Simulation summary

Within AM05, spinel trisilicon tetranitride is found to have a longitudinal velocity of sound of 12.7 km s⁻¹, a S-wave velocity VS of 7.96 km s⁻¹ and a Debye temperature of 1278 K. Measurements on it find a longitudinal speed of sound of 12.55 km/s (cubic spinel (gamma), ceramic, Brillouin scattering) and a transverse speed of sound of 7.84 km/s (cubic spinel (gamma), ceramic, Brillouin scattering). Measurements on Si3N4 (phase not stated) find a Debye temperature of 1248 K.